formula  symmetry  case  method  remark  result  lab value
LaTlSe$_{2}$  R$\bar{3}$m  -  r²SCAN+SOC  -  computed band-gap energy 1.78 eV  -
CaSn2  P-3m1  -  PBEsol  -  mass per unit volume 5.232 g/cm3; mean nearest-neighbor separation 2.993 Å; lattice parameter a 4.473 Å; lattice parameter c 5.084 Å; mean distance between the calcium site and the 6 closest atoms 3.204 Å  -
WAgPtNi  I$\bar{4}$m2  -  HSE06  -  mean atomic volume 14.3 A^3/atom  -
indium(III) phosphide  -  -2.25% isotropic strain within the (110) plane  Vashishta (force field)  -  mean atomic volume 24.7 A^3/atom  unstrained InP (F-43m): volume 25.03 Å³/atom (diffraction)
Al6P5As  Pmm2  on the lattice of Ga6P5As  r²SCAN  -  mean nearest-neighbor separation 2.368 Å; mean distance between the aluminum site and the 4 closest atoms 2.376 Å  -
SnZn4Se5  I-4m2  -  HSE06  -  computed lowest direct band-gap energy E$_{dir}$ 1.700 eV  -
chalcopyrite In$_{0.5}$Ga$_{0.5}$P  I$\bar{4}$2d  -  HSE06  -  computed band-gap energy 1.96 eV  In0.5Ga0.5P (alloy, F-43m): band gap 1.98 eV
B19 WIr  -  -  r²SCAN  -  resistivity ρ at 300 K 11.7 μΩ·cm  -
Y$_{4}$ZrTiZn$_{6}$  C2/m  -  PBEsol  without LO-TO splitting  highest phonon wavenumber at q = 0 (without LO–TO splitting) 188 cm-1  -
Cd$_{3}$ZnS$_{3}$Se  R3m  -  r²SCAN  -  computed band-gap energy 1.54 eV  -
Pd$_{3}$AgCu$_{2}$  P$\bar{3}$m1  -  optB88-vdW  -  mean atomic volume 14.9 A^3/atom  -
Cd$_{2}$Al$_{3}$InO$_{8}$  R$\bar{3}$m  -  HSE06  -  aggregate compressional wave velocity V$_{P}$ 6.859 km/s; aggregate shear-wave velocity V$_{S}$ 3.527 km/s; θ$_{D}$ from the mean sound velocity 525.5 K  -
CSi$_{11}$  P$\bar{4}$m2  -  HSE06  -  computed band-gap energy 0.44 eV  -
chalcopyrite magnesium silicon phosphide  -  under an applied pressure of 1.5 GPa  PET-OMAD-S (machine-learned potential)  -  orientation-averaged phonon thermal conductivity at room temperature 14.14 W/(m·K); κ$_{L}$ (⊥ c, 300 K) 14.71 W/(m·K); c-axis κ$_{lat}$ at room temperature 12.98 W/(m·K); average lattice thermal conductivity of the isotopically pure crystal at room temperature 14.39 W/(m·K)  -
Zr$_{3}$AgAu$_{5}$Al$_{3}$  Imm2  -  HSEsol+SOC  -  computed band-gap energy 0.00 eV  -
AgCu$_{5}$  P4/mmm  -  r²SCAN+D3(BJ)  -  density of states within about 0.2 eV of the Fermi energy 0.284 states/eV per atom  -
ZnBiI  Cmcm  +1.6% strain applied along the [001] axis  MACE-MPA-0+D3(BJ) (machine-learned potential)  without LO-TO splitting  highest phonon wavenumber at q = 0 (without LO–TO splitting) 170 cm-1  -
CaMgSb  I4/mmm  -  PBEsol  without LO-TO splitting  highest phonon wavenumber at q = 0 (without LO–TO splitting) 245 cm-1  -
ordered CdS$_{0.75}$Te$_{0.25}$  R3m  -  LDA  -  mean atomic volume 26.3 A^3/atom  -
BeGaB  F$\bar{4}$3m  -  r²SCAN  -  formation energy from the elements 0.15 eV/atom  -
Ta2V3N5  P-6m2  -  PBEsol+DMFT  -  maximum dynamically screened moment of a d shell in the paramagnetic state 0.034 Bohr magnetons; maximum short-time (τ = 0) d-shell moment 1.676 Bohr magnetons; quasiparticle mass enhancement 1/Z 1.174  -
Ag$_{5}$Sn  C2  -  MACE-MPA-0 (machine-learned potential)  without LO-TO splitting  highest phonon wavenumber at q = 0 (without LO–TO splitting) 133 cm-1  -
SrAg  R$\bar{3}$m  -  vdW-DF3-opt2  -  computed band-gap energy 0.00 eV  -
Zn6Se2Te3S  P1  -  PBEsol  -  avg. distance from S to its 4 NNs 2.364 Å  -
BaCa$_{2}$I$_{6}$  R$\bar{3}$m  -  rVV10  -  bulk modulus B$_{0}$ 15 GPa  -
TiNiIrSn  I$\bar{4}$m2  -  r²SCAN  -  formation energy from the elements -0.53 eV/atom  -
Rh$_{3}$Al$_{2}$In  P4/mmm  -  r²SCAN+D3(BJ)  -  density of states within about 0.2 eV of the Fermi energy 0.276 states/eV per atom  -
CuAgCdSiS$_{2}$Te$_{2}$  C2  -  PBEsol  -  mean atomic volume 24.1 A^3/atom  -
CsLi$_{2}$BiBr$_{6}$  R$\bar{3}$  -  PBEsol  without LO-TO splitting  highest phonon wavenumber at q = 0 (without LO–TO splitting) 256 cm-1  -
Au$_{2}$AgZn  P4/mmm  under an applied pressure of 4 GPa  PET-OMAD-S (machine-learned potential)  -  lowest q = 0 optical phonon frequency ν$_{opt}$ (minus sign if imaginary) 66.70 cm-1  -
Rb$_{2}$NiBr$_{5}$  I4mm  -  PBEsol  -  formation energy from the elements -1.18 eV/atom  -
Al2In2PAs3  C2/m  +1.2% biaxial strain in the (001) plane  PBEsol  -  lowest q = 0 optical phonon frequency ν$_{opt}$ (minus sign if imaginary) 58.44 cm-1  -